According to GGA-PBEsol, kesterite AZTS has a D_calc of 4.921 g/cc, a mean nearest-neighbour distance of 2.382 Å, a cell parameter a of 5.716 Å, a unit-cell parameter c of 10.91 Å and a closest interatomic contact involving tin of 2.429 Å. Measurements on it find a density of 4.822 g/cm³ (pirquitasite, calculated from X-ray cell, X-ray diffraction) and a = 5.786, c = 10.829 Å (pirquitasite, natural mineral).
At the PBE+D3(BJ) level, Ga2 S1 Se1 (P-6m2) (P-6m2 ordering, 0% unlike pairs) shows a D_calc of 4.507 g/cc, a mean nearest-neighbour distance of 2.417 Å, a cell parameter a of 3.695 Å and a unit-cell parameter c of 31.23 Å.
According to GGA-PBEsol, SrLa2Sn3O9 (P-3m1) has a D_calc of 6.659 g/cc, a mean nearest-neighbour distance of 2.202 Å, a cell parameter a of 5.873 Å, a unit-cell parameter c of 7.226 Å and a Sn-site bond length averaged over the 6 nearest neighbours of 2.084 Å.
According to GGA-PBE, rock-salt stannous selenide (Fm-3m) (+1.2% biaxial strain parallel to (110)) has a D_calc of 5.817 g/cc, a mean nearest-neighbour distance of 3.034 Å, a shortest Sn nearest-neighbour distance of 3.034 Å, a distance from tin to the furthest atom in its first coordination sphere of 3.065 Å and an out-of-plane strain normal to (110) of -0.841 %. In experiments on unstrained SnSe (orthorhombic, Pnma), the density is 6.179 g/cm³ (300 K).
According to GGA-PBE, CaBaHf2O6 (P4/mmm) has a D_calc of 7.320 g/cc, a mean nearest-neighbour distance of 2.231 Å, a cell parameter a of 4.151 Å, a unit-cell parameter c of 8.300 Å and a Hf-site bond length averaged over the 6 nearest neighbours of 2.076 Å.
At the rev-vdW-DF2 level, S2 Sn1 Zn1 (P-6m2) shows a D_calc of 3.738 g/cc, a mean nearest-neighbour distance of 2.437 Å, a cell parameter a of 3.842 Å, a unit-cell parameter c of 17.25 Å and a Zn-site bond length averaged over the 3 nearest neighbours of 2.237 Å.
According to r²SCAN, Hf1 K2 Mo1 O6 (P4/mmm) has a D_calc of 5.721 g/cc, a mean nearest-neighbour distance of 2.126 Å, a cell parameter a of 4.018 Å, a unit-cell parameter c of 8.064 Å and a Hf-site bond length averaged over the 6 nearest neighbours of 2.065 Å.
According to GGA-PBEsol, SiGe3 (P-4m2) has a D_calc of 4.638 g/cc, a mean nearest-neighbour distance of 2.418 Å, a cell parameter a of 3.965 Å, a unit-cell parameter c of 5.602 Å and a Si-site bond length averaged over the 4 nearest neighbours of 2.408 Å.
At the GGA-PBEsol level, Se4 Ti1 Zr1 (I-4m2) shows a D_calc of 5.350 g/cc, a mean nearest-neighbour distance of 2.559 Å, a cell parameter a of 5.184 Å, a unit-cell parameter c of 10.51 Å and a Se-site bond length averaged over the 3 nearest neighbours of 2.590 Å.
According to PBE+D3(BJ), ScB5P6 (Amm2) has a D_calc of 2.550 g/cc, a mean nearest-neighbour distance of 1.900 Å, a cell parameter a of 6.224 Å, a lattice parameter b of 3.245 Å, a unit-cell parameter c of 18.36 Å and a Sc-site bond length averaged over the 3 nearest neighbours of 2.329 Å.
At the GGA-PBE level, Br1 Hg2 P1 (P3m1) shows a D_calc of 7.780 g/cc, a mean nearest-neighbour distance of 2.736 Å, a cell parameter a of 4.119 Å, a unit-cell parameter c of 7.437 Å and a P-site bond length averaged over the 6 nearest neighbours of 2.735 Å.
According to GGA-PBEsol, C2 Hf1 N2 W3 (Pmm2) has a D_calc of 15.31 g/cc, a mean nearest-neighbour distance of 2.136 Å, a cell parameter a of 3.090 Å, a lattice parameter b of 4.313 Å, a unit-cell parameter c of 6.365 Å and a W-site bond length averaged over the 6 nearest neighbours of 2.201 Å.
According to GGA-PBEsol, Ce1 Co2 K1 O6 (P4/mmm) has a D_calc of 6.197 g/cc, a mean nearest-neighbour distance of 2.007 Å, a cell parameter a of 5.416 Å, a unit-cell parameter c of 3.591 Å and a Ce-site bond length averaged over the 12 nearest neighbours of 2.548 Å.
At the GGA-PBE level, Al1 Lu4 Nb1 O10 (Cc) (-3.6% biaxial strain parallel to (100)) shows a D_calc of 7.389 g/cc, a mean nearest-neighbour distance of 1.947 Å, a shortest Nb nearest-neighbour distance of 1.838 Å, a distance from niobium to the furthest atom in its first coordination sphere of 1.936 Å and an out-of-plane strain normal to (100) of 2.475 %.
According to GGA-PBEsol, zinc-blende indium monophosphide (F-43m) (uniaxial strain ε = +2.4% along [001]) has a D_calc of 4.728 g/cc, a mean nearest-neighbour distance of 2.553 Å, a shortest P nearest-neighbour distance of 2.553 Å, a distance from phosphorus to the furthest atom in its first coordination sphere of 2.553 Å and a strain averaged over the two transverse directions of -0.835 %. In the lab, unstrained InP (zincblende, F-43m) shows a density of 4810 kg/m³ (298 K).
At the GGA-PBEsol level, silver thioaluminate (AgAlS2) (Pm) shows a D_calc of 4.332 g/cc, a mean nearest-neighbour distance of 2.384 Å, a cell parameter a of 6.580 Å, a lattice parameter b of 6.964 Å, a unit-cell parameter c of 6.659 Å and an angle between the a and c axes of the conventional cell of 90.79 °. Measurements on AgAlS2 (chalcopyrite, I-42d) find a density of 3.94 g/cm³.
At the GGA-PBEsol level, Ge3 Pb1 Se8 (Cmmm) shows a D_calc of 5.864 g/cc, a mean nearest-neighbour distance of 2.563 Å, a cell parameter a of 8.724 Å, a lattice parameter b of 8.788 Å, a unit-cell parameter c of 7.808 Å and a Ge-site bond length averaged over the 6 nearest neighbours of 2.569 Å.
At the GGA-PBEsol level, ScYAl2O6 (Fm-3m) shows a D_calc of 4.865 g/cc, a mean nearest-neighbour distance of 1.974 Å, a cell parameter a of 7.291 Å and a Sc-site bond length averaged over the 12 nearest neighbours of 2.578 Å.
According to GGA-PBE, Hf1 O8 Si2 Sr2 (P4bm) has a D_calc of 4.630 g/cc, a mean nearest-neighbour distance of 1.829 Å, a cell parameter a of 8.715 Å, a unit-cell parameter c of 5.080 Å and an avg. 1NN shell distance (Hf site) of 1.886 Å.
At the GGA-PBE level, FePt5 (P-3m1) shows a D_calc of 18.85 g/cc, a mean nearest-neighbour distance of 2.703 Å, a cell parameter a of 2.770 Å, a unit-cell parameter c of 13.67 Å and a Pt-site bond length averaged over the 12 nearest neighbours of 2.792 Å.
According to GGA-PBEsol, Mg1 Ru2 (Fd-3m) has a D_calc of 8.044 g/cc, a mean nearest-neighbour distance of 2.694 Å, a cell parameter a of 7.205 Å and a Ru-site bond length averaged over the 6 nearest neighbours of 2.547 Å.
According to GGA-PBEsol, Al4 Pt3 (C2/m) has a D_calc of 11.27 g/cc, a mean nearest-neighbour distance of 2.563 Å, a cell parameter a of 8.631 Å, a lattice parameter b of 3.579 Å, a unit-cell parameter c of 6.621 Å and an angle between the a and c axes of the conventional cell of 92.85 °.
According to GGA-PBEsol, SrHg (Pm-3m) has a D_calc of 7.854 g/cc and a cell parameter a of 3.935 Å. Experiment gives SrHg (Pm-3m) a = 3.922 Å (diffraction).
According to rev-vdW-DF2, NiSnI6 (R3) has a D_calc of 5.517 g/cc, a mean nearest-neighbour distance of 2.758 Å, a cell parameter a of 7.023 Å, a unit-cell parameter c of 19.85 Å and an I-site bond length averaged over the 2 nearest neighbours of 2.824 Å.
At the GGA-PBEsol level, Be1 Cu3 O4 (P3m1) shows a D_calc of 5.617 g/cc, a mean nearest-neighbour distance of 1.801 Å, a cell parameter a of 2.908 Å, a unit-cell parameter c of 10.64 Å and a Cu-site bond length averaged over the 4 nearest neighbours of 1.921 Å.
According to GGA-PBEsol, Cd2ZnTe3 (Cc) has a D_calc of 5.837 g/cc, a mean nearest-neighbour distance of 2.689 Å, a cell parameter a of 7.764 Å, a lattice parameter b of 13.48 Å, a unit-cell parameter c of 7.751 Å and an angle between the a and c axes of the conventional cell of 109.3 °.
At the r²SCAN level, In5P2As3 (Imm2) shows a D_calc of 5.218 g/cc, a mean nearest-neighbour distance of 2.588 Å, a cell parameter a of 4.265 Å, a lattice parameter b of 21.32 Å, a unit-cell parameter c of 6.027 Å and an In-site bond length averaged over the 4 nearest neighbours of 2.611 Å.
According to GGA-PBE, Pb1 Zn5 (R32) has a D_calc of 7.522 g/cc, a mean nearest-neighbour distance of 2.697 Å, a cell parameter a of 4.689 Å, a unit-cell parameter c of 18.58 Å and a Pb-site bond length averaged over the 6 nearest neighbours of 2.859 Å.
At the r²SCAN level, Hf2CS MAX phase shows a D_calc of 11.27 g/cc, a mean nearest-neighbour distance of 2.377 Å, a cell parameter a of 3.373 Å, a unit-cell parameter c of 12.00 Å and a Hf-site bond length averaged over the 3 nearest neighbours of 2.284 Å. In experiments on it, a = 3.37 Å (powder, 303 K, X-ray diffraction).
According to rev-vdW-DF2, B3 N4 Sb1 (P-6m2) has a D_calc of 3.856 g/cc, a mean nearest-neighbour distance of 1.737 Å, a cell parameter a of 3.007 Å, a unit-cell parameter c of 11.56 Å and a Sb-site bond length averaged over the 3 nearest neighbours of 1.736 Å.
According to GGA-PBEsol, O6 Sr2 Ti1 Zr1 (Fm-3m) has a D_calc of 5.288 g/cc, a mean nearest-neighbour distance of 2.138 Å, a cell parameter a of 8.018 Å and a closest interatomic contact involving titanium of 1.950 Å.
At the GGA-PBE level, Hf3 O9 Pb2 Sn1 (P4/mmm) shows a D_calc of 9.406 g/cc, a mean nearest-neighbour distance of 2.244 Å, a cell parameter a of 4.148 Å, a unit-cell parameter c of 12.44 Å and a Hf-site bond length averaged over the 6 nearest neighbours of 2.074 Å.